Calculated properties

Task: estimate the DFT-PBEsol result for the (101) surface of rutile GeO2 (P42/mnm) (7.3 Å film).
Answer: ionisation energy 7.35 eV

Task: estimate the DFT (LDA) result for the (11-20) surface of Zn2SSe (P3m1) (3.9 Å film).
Answer: ionisation energy 6.16 eV

Task: estimate the DFT-PBEsol result for the (11-20) surface of β-MoSi2 (P6222) (3.8 Å film).
Answer: work function φ 4.54 eV
Measurements on MoSi2 (I4/mmm) find a work function of 4.5 eV (approximate mid-value of reported values).

Q: What does DFT-PBEsol give for the (100) surface of RuO2 (P42/mnm) (6.7 Å film)?
A: The work function φ is 5.64 eV.
Measurements on RuO2 (P42/mnm) find a work function of 5 eV (approximate, electrode).

Q: What does DFT-PBE give for rhombohedral ordered Mg0.2Hg0.8S (R3m)?
A: The cell length a is 4.206 angstrom, the lattice parameter c is 51.28 angstrom, the volumetric mass density is 6.259 g/cm³, the average nearest-neighbor distance is 2.557 angstrom and the closest atom–atom distance is 2.469 angstrom.

Q: What does PBE+D3(BJ) give for a tetragonal LaAlO3(100) slab (I4/mcm) (film 5.4 angstroms in thickness)?
A: The calculated E_g^dir is 3.626 eV.
In the lab, bulk LaAlO3 (R-3c) shows a band gap of 5.6 eV (single crystal, optical measurement).

Q: What does DFT-PBE give for a neutral P vacancy (site 5 of 7) in InAl6P7 (Cm) (42-atom cell)?
A: The calculated HOMO-LUMO energy gap ΔE_HL is 0.000 eV.

Q: What does PW91 give for a δ′-Ti2N(110) slab (film 10.2 angstroms in thickness) (remark: doubtful: it includes the strain energy of another functional's geometry)?
A: The surface energy γ is 2.89 J/m².

Q: What does DFT-PBE give for a film, in (11-20) orientation, of CoPt (t_film ≈ 8 Å, surface ∥ parent {110}_cubic, outermost Co → Fe)?
A: The near-Fermi-level density of states (DOS, window half-width ≈ 0.2 eV) is 1.098 states/eV per atom, the degree of spin polarisation around E_F is -70.52 % and the max. atomic spin moment m_s is 3.148 μ_B.

Task: estimate the r2SCAN+rVV10 result for rhombohedral ScGeSbTe4 (R3m).
Answer: cell length a 4.171 angstrom and lattice parameter c 41.95 angstrom

Q: What does DFT-HSE06 give for a (11-20) film of Ta2AsP (about 10 Å thick, with Bi for the outermost As) (remark: doubtful: the gap is so narrow that the bands may be crossed or inverted)?
A: The calculated E_g^dir is 0.140 eV.

Task: estimate the PBEsol+D3(BJ) result for cubic spinel CdIn2O4.
Answer: calculated bandgap energy 1.01 eV

Q: What does vdW-DF-cx give for Ga incorporated on the Si sublattice (site 1 of 3) in rhombohedral Ge4Si3C (R3m) (1/12 substitution)?
A: The near-Fermi-level density of states (DOS, window half-width ≈ 0.4 eV) is 0.119 states/eV per atom.

Q: What does DFT (LDA) give for the (010) surface of alpha-Bi2O3 (P21/c) (8.1 Å film) (remark: doubtful: it includes the strain energy of another functional's geometry)?
A: The surface energy γ is 0.70 J/m².

Q: What does DFT-PBE give for a neutral H interstitial in TiSiC2 (P63mc) (32-atom cell, from the pure elements)?
A: The energy of formation is 0.59 eV.

Q: What does PET-OMat-S+D3(BJ) (machine-learned potential) give for trigonal LiInTe2 (P3m1)?
A: The lowest zone-center optical phonon frequency (negative if imaginary) is 24.30 cm-1.